Simulation summary

According to DFT-LDA, GaNiHf2 [P4/mmm] has a volume of 16.0 A^3/atom.

According to DFT-LDA, chalcopyrite copper aluminum disulfide has a volume of 17.6 A^3/atom. Measurements on CuAlS2 (I-42d) find a volume of 18.38 Å³/atom (diffraction).

At the OFR2 level, Sn2InAu2Sb [P-4m2] shows a volume of 24.7 A^3/atom.

According to DFT (PBEsol), Pt3PdNi2Sb6 [R-3] has a volume of 19.3 A^3/atom.

At the MACE-MPA-0 (machine-learned potential) level, CoIn [Pm-3m] shows a volume of 15.3 A^3/atom.

According to r2SCAN+rVV10, NiWB [Cmcm] has a volume of 10.3 A^3/atom.

According to DFT (PBEsol), aluminum arsenate [Cmmm] has a volume of 9.0 A^3/atom. Measurements on AlAsO4 (P3121) find a volume of 13.66 Å³/atom (diffraction).

According to r2SCAN meta-GGA, Zn4MgO5 [I4/mmm] (under biaxial strain of +1.5% in the (100) plane) has a volume of 9.9 A^3/atom.

According to PET-MAD-S 1.6 (machine-learned potential), Ti2CSi [Pmc21] has a volume of 11.8 A^3/atom.

According to HISS+SOC, Ca5Bi2O2 [P4/mmm] has a volume of 24.0 A^3/atom.

According to HSE06 hybrid DFT, In4Cu2Ni [R-3m] has a volume of 19.6 A^3/atom.

According to MACE-MPA-0 (machine-learned potential), ZnLiPSe4 [I-4] has a volume of 26.1 A^3/atom.

At the MACE-MPA-0 (machine-learned potential) level, Au3Ti [Pm-3m] shows a volume of 17.8 A^3/atom.

At the r2SCANh level, Al4InAs4Sb [R3m] shows a volume of 25.0 A^3/atom.

According to SevenNet-0 (machine-learned potential), GaCuNb4 [I422] has a volume of 16.7 A^3/atom.

At the PET-MAD-S 1.6 (machine-learned potential) level, InAuRa2O4 [P4/mmm] (under biaxial strain of -0.75% in the (110) plane) shows a volume of 19.1 A^3/atom.

At the SOGGA11 level, CoRhTa2 [P4/mmm] shows a volume of 15.3 A^3/atom.

At the PET-OMAD-S (machine-learned potential) level, Zn6S5Se [R3m] shows a volume of 19.7 A^3/atom.

At the WC level, rutile tungsten dioxide (under biaxial strain of +0.5% in the (100) plane) shows a volume of 11.1 A^3/atom. When unstrained WO2 (P21/c) is measured, the volume is 11.09 Å³/atom (diffraction).

At the r2SCAN meta-GGA level, W3MoTa6 [Amm2] shows a volume of 17.0 A^3/atom.

At the HSE06 hybrid DFT level, TiIn [P4/mmm] shows a volume of 18.9 A^3/atom.

According to r2SCAN meta-GGA, zinc-blende ZnS [F-43m] (under biaxial strain of +1% in the (111) plane) has a volume of 19.8 A^3/atom. Measurements on unstrained ZnS (F-43m) find a volume of 19.09 Å³/atom (diffraction).

According to r2SCAN+D3(BJ), Ga2Mg2S3Te2 [P-3m1] has a volume of 23.7 A^3/atom.

According to SOGGA11-X, lithium indium telluride [P-3m1] (+1.5% uniaxial strain parallel to [11-20]) has a volume of 27.7 A^3/atom.

According to DFT-LDA, YScN2 [P4/nmm] has a volume of 12.5 A^3/atom.

At the rVV10 level, Pd2Ta [Immm] (-1.5% uniaxial strain parallel to [001]) shows a volume of 16.2 A^3/atom. Experiment gives unstrained Pd2Ta (Immm) a volume of 15.36 Å³/atom (diffraction).

According to r2SCAN+rVV10, AlPdF6 [C2/m] has a volume of 11.7 A^3/atom.

According to PET-OMAD-S (machine-learned potential), YInNa2I6 [R3] has a volume of 39.8 A^3/atom.

According to rVV10, GaInO3 [Cmc2_1] has a volume of 12.9 A^3/atom. In experiments on GaInO3 (P63/mmc), the volume is 11.42 Å³/atom (diffraction).

According to MACE-MPA-0 (machine-learned potential), Zn4Cs4AsP3 [Imm2] has a volume of 30.3 A^3/atom.

At the r2SCAN+D3(BJ) level, CsAgSi2 [P42/mmc] shows a volume of 45.4 A^3/atom.

According to DFT (PBEsol), Ga2ZnRu [P4/mmm] has a volume of 13.9 A^3/atom.